Ag6Mo2O7ClF3 (P3m1): theory against experiment

Volume
- calculated, r²SCAN: 14.92 Å³/atom
- expt.: 14.97 Å³/atom (diffraction)

Lattice constant a
- calculated, GGA-PBEsol: 7.408 Å
- calculated, r²SCAN: 7.443 Å
- expt.: 7.449 Å (diffraction)

Lattice constant c
- calculated, r²SCAN: 5.909 Å
- calculated, GGA-PBEsol: 5.785 Å
- expt.: 5.919 Å (diffraction)